Computed values

Calculations on full-Heusler LiIrGa₂ (P = 12 GPa) with PET-OMAD-S (machine-learned potential) yield a volume of 12.6 Å³/atom. Experimentally, LiIrGa2 (Fm-3m) at ambient pressure has a volume of 13.53 Å³/atom (diffraction).
With optB88-vdW, we obtain for rocksalt SrSe ((001) biaxial strain, ε = -1.2%) a volume of 30.1 Å³/atom. Experimentally, unstrained SrSe (Fm-3m) has a volume of 30.23 Å³/atom (diffraction).
Calculations on zinc-blende CdTe (F-43m) with DFT (PBE) yield a volume of 36.4 Å³/atom. As measured, CdTe (F-43m) has a volume of 34.01 Å³/atom (diffraction).
With MACE-MPA-0 (machine-learned potential), we obtain for anti-La2O3-type Mg₃Sb₂ (-1% uniaxial strain parallel to [112̄0]) a volume of 26.9 Å³/atom. Measurements on unstrained Mg3Sb2 (P-3m1) find a volume of 26.18 Å³/atom (diffraction).
With DFT (PBEsol), we obtain for hcp K (P63/mmc) (remark: doubtful) a volume of 71.0 Å³/atom. Experimentally, K (Im-3m) has a volume of 72.23 Å³/atom (78 K, diffraction).
Calculations on AlSb (F-43m) (at 2 GPa) with DFT (PBEsol) yield a volume of 28.2 Å³/atom. Experiment gives AlSb (F-43m) at ambient pressure a volume of 28.86 Å³/atom (diffraction).
Calculations on rocksalt CaSe with DFT (PBEsol) yield a volume of 25.3 Å³/atom.
Calculations on B2 BePd (Pm-3m) with optB86b-vdW yield a volume of 11.2 Å³/atom. Measurements on it find a volume of 11.13 Å³/atom (diffraction).
With PBEsol+D3(BJ), we obtain for β-Li₃Sb a volume of 15.9 Å³/atom. As measured, it has a volume of 17.75 Å³/atom (diffraction).
Calculations on bcc Na with PBEsol+SOC yield a volume of 36.3 Å³/atom. When Na (Im-3m) is measured, the volume is 37.98 Å³/atom (78 K, diffraction).
Calculations on ZnO (F-43m) (-2.4% uniaxial strain along [110]) with DFT (PBE) yield a volume of 12.3 Å³/atom. In the lab, unstrained ZnO (P63mc) shows a volume of 11.90 Å³/atom (293 K, diffraction).
Calculations on frankdicksonite (BaF₂) (-2.4% uniaxial strain parallel to [001]) with PET-OMat-S+D3(BJ) (machine-learned potential) yield a volume of 20.1 Å³/atom. As measured, unstrained BaF2 (Fm-3m) has a volume of 19.86 Å³/atom (diffraction).